DFT results

non-SCC DFTB (tight binding) run on beta-Si3N4 (P63/m) finished: volume = 10.5 Å³/atom [observed: volume = 10.39 Å³/atom (200 K, diffraction)]
LDA run on ScS (scandium monosulphide), thin (001)-oriented layer, thickness: approx. 8 Å finished: density of states within about 0.2 eV of the Fermi level = 0.473 states/eV per atom
SevenNet-0 (machine-learned potential) run on AgAl3(010) slab (#12), 7.4 Å slab finished: surface energy = 0.64 J/m2
PBEsol run on hcp Sc (P63/mmc), (0001) surface, 20.3 Å film finished: density of states within about 0.2 eV of the Fermi level = 2.272 states/eV per atom
PBEsol run on AgAl(11-20) slab (#166), 8.9 Å slab finished: work function = 4.12 eV
PBE run on cubic strontium titanium trioxide, point defect La_Sr, 1 out of 8 finished: lattice constant a = 3.940 Å, mean distance from the doped site to its 12 nearest neighbours = 2.740 Å, change in volume per atom = 0.172 %
PET-MAD-S 1.6 (machine-learned potential) run on chalcopyrite copper aluminium disulphide(110) slab (#122), 5.7 Å slab finished: surface energy = 0.59 J/m2
SevenNet-0 (machine-learned potential) run on Hf4ZrAl3 (P-6m2) finished: formation energy = -0.25 eV/atom
PBE run on Pd (Fm-3m), (111) surface, 8.9 Å film finished: work function = 5.18 eV [observed: work function = 5.44 eV ((111) face)]
LDA run on ordered In0.5Al0.5Sn2P (#187) finished: density of states within about 0.4 eV of the Fermi level = 0.429 states/eV per atom
PBE run on ordered Sr0.5Ca0.5Br0.5Cl1.5 (#160) (remark: doubtful: the cell and its end members may not have kept one structure) finished: energy of mixing from SrCaCl4 and SrCaBr4 in the R-3m structure = 12.77 meV/atom
PBE+rVV10L run on Hf2SSe2Te (Pm), sheet, 1 layer (remark: doubtful) finished: work function = 4.85 eV
PBE run on PtPdGeSi (#26) finished: volume = 16.0 Å³/atom
PBEsol run on LiMg2Ga(110) slab (#225), 4.6 Å slab finished: work function = 3.31 eV
r2SCAN+rVV10 run on beta-H2NiO2, point defect Cu_Ni, 1 out of 9 finished: net spin moment of the cell = 17 μB, largest spin moment on one atom = 1.689 μB
PBE run on ordered Hf0.5Ti0.5N (#164) finished: density of states within about 0.2 eV of the Fermi level = 0.406 states/eV per atom, mean Fermi velocity = 4.353 10⁵ m/s
PBE run on FeCo2Pt3(010) slab (#12), 3.8 Å slab finished: work function = 5.06 eV
PET-MAD-S 1.6 (machine-learned potential) run on ordered Sc0.75Al0.25N (#139), point defect Si_Al, 1 out of 4 finished: substitution energy = 1.66 eV
PET-OMat-S (machine-learned potential) run on ordered PbSnTe0.5Se1.5 (#139) finished: highest zone-centre vibration of the computed cell = 124.0 cm⁻¹
PBE+D3(BJ) run on AlBN2, (11-20) film, about 9 Å thick ({110} on the underlying cubic axes), with Sb for the outermost N finished: ionization potential = 4.60 eV
r2SCAN run on ordered TiGe0.5Si0.5O4 (#5) finished: density = 2.224 g/cm³, mean distance to the nearest neighbour = 1.698 Å, lattice constant a = 7.835 Å, lattice constant b = 7.930 Å, lattice constant c = 7.799 Å, β of the conventional cell = 90.06 °
LDA run on BAl3P2As2 (#156), neutral point defect As_Al (next to 4 As), 32-atom host supercell, chemical potentials taken from the elemental phases (remark: doubtful) finished: formation energy = 2.24 eV
r2SCAN run on TiTaC (#74), point defect Sc_Ta, 25% Sc doping finished: density of states within about 0.4 eV of the Fermi level = 0.528 states/eV per atom
PBEsol run on TiNbRu2(110) slab (#225), 6.6 Å slab finished: work function = 4.62 eV